Calculated properties

Formula & Symmetry & System & Theory & Result & experiment \\
\hline
tetragonal NaAlSe₂ & I4̄2d, #122 & - & r2SCAN, harmonic & r2SCAN wavenumber of the lowest Γ-point optical phonon (negative when imaginary) 63 cm⁻¹; highest q = 0 phonon frequency from the analytic part of the r2SCAN dynamical matrix 381 cm⁻¹; r2SCAN frequency of the softest cell-doubling mode (imaginary shown as negative) 12 cm⁻¹; max. phonon freq. (r2SCAN) 415 cm⁻¹ & - \\
tetragonal ZrAs₂ & P4/nmm, #129 & - & r2SCAN, harmonic & r2SCAN wavenumber of the lowest Γ-point optical phonon (negative when imaginary) 68 cm⁻¹; highest q = 0 phonon frequency from the analytic part of the r2SCAN dynamical matrix 222 cm⁻¹; r2SCAN frequency of the softest cell-doubling mode (imaginary shown as negative) 32 cm⁻¹; frequency of the most unstable phonon mode from r2SCAN (negative, or 0 if all modes are stable) 0 cm⁻¹; max. phonon freq. (r2SCAN) 230 cm⁻¹; average phonon frequency (r2SCAN) 162 cm⁻¹ & ZrAs2 (orthorhombic PbCl2-type, Pnma): highest zone-centre phonon 276 cm⁻¹ (single crystal, 300 K, polarised Raman scattering) \\
rhombohedral ScGeS₃ & R3̄, #148 & - & r2SCAN+rVV10, harmonic & r2SCAN wavenumber of the lowest Γ-point optical phonon (negative when imaginary) 105 cm⁻¹; highest q = 0 phonon frequency from the analytic part of the r2SCAN dynamical matrix 385 cm⁻¹; r2SCAN frequency of the softest cell-doubling mode (imaginary shown as negative) 30 cm⁻¹; frequency of the most unstable phonon mode from r2SCAN (negative, or 0 if all modes are stable) 0 cm⁻¹; max. phonon freq. (r2SCAN) 414 cm⁻¹; average phonon frequency (r2SCAN) 230 cm⁻¹ & - \\
half-Heusler TaFeSb & - & element: Sb & r2SCAN, harmonic & r2SCAN wavenumber of the lowest Γ-point optical phonon (negative when imaginary) 182 cm⁻¹; highest q = 0 phonon frequency from the analytic part of the r2SCAN dynamical matrix 276 cm⁻¹; r2SCAN frequency of the softest cell-doubling mode (imaginary shown as negative) 101 cm⁻¹; frequency of the most unstable phonon mode from r2SCAN (negative, or 0 if all modes are stable) 0 cm⁻¹; max. phonon freq. (r2SCAN) 360 cm⁻¹; average phonon frequency (r2SCAN) 195 cm⁻¹ & - \\
monoclinic V₂O₅ & C2, #5 & - & r2SCAN, harmonic & r2SCAN wavenumber of the lowest Γ-point optical phonon (negative when imaginary) 68 cm⁻¹; highest q = 0 phonon frequency from the analytic part of the r2SCAN dynamical matrix 1080 cm⁻¹; r2SCAN frequency of the softest cell-doubling mode (imaginary shown as negative) -37 cm⁻¹; frequency of the most unstable phonon mode from r2SCAN (negative, or 0 if all modes are stable) -37 cm⁻¹; max. phonon freq. (r2SCAN) 1092 cm⁻¹ & V2O5 (layered V2O5 (PDF 41-1426), Pmmn): highest zone-centre phonon 996 cm⁻¹ (powder, operando Raman spectroscopy) \\
tetragonal BiPaO₄ & P4/mmm, #123 & - & r2SCAN, harmonic & r2SCAN wavenumber of the lowest Γ-point optical phonon (negative when imaginary) 80 cm⁻¹; highest q = 0 phonon frequency from the analytic part of the r2SCAN dynamical matrix 584 cm⁻¹; r2SCAN frequency of the softest cell-doubling mode (imaginary shown as negative) 14 cm⁻¹; frequency of the most unstable phonon mode from r2SCAN (negative, or 0 if all modes are stable) 0 cm⁻¹; max. phonon freq. (r2SCAN) 638 cm⁻¹; average phonon frequency (r2SCAN) 278 cm⁻¹ & - \\
Bi2ZnPdO6 & P21/c & - & r2SCAN, harmonic & r2SCAN wavenumber of the lowest Γ-point optical phonon (negative when imaginary) 61 cm⁻¹; highest q = 0 phonon frequency from the analytic part of the r2SCAN dynamical matrix 580 cm⁻¹; r2SCAN frequency of the softest cell-doubling mode (imaginary shown as negative) 52 cm⁻¹; frequency of the most unstable phonon mode from r2SCAN (negative, or 0 if all modes are stable) 0 cm⁻¹; max. phonon freq. (r2SCAN) 611 cm⁻¹; average phonon frequency (r2SCAN) 292 cm⁻¹ & - \\
rhombohedral GdNiO₃ & R3̄c, #167 & - & r2SCAN, harmonic & r2SCAN wavenumber of the lowest Γ-point optical phonon (negative when imaginary) -176 cm⁻¹; highest q = 0 phonon frequency from the analytic part of the r2SCAN dynamical matrix 609 cm⁻¹; r2SCAN frequency of the softest cell-doubling mode (imaginary shown as negative) 55 cm⁻¹; frequency of the most unstable phonon mode from r2SCAN (negative, or 0 if all modes are stable) -176 cm⁻¹; max. phonon freq. (r2SCAN) 622 cm⁻¹ & - \\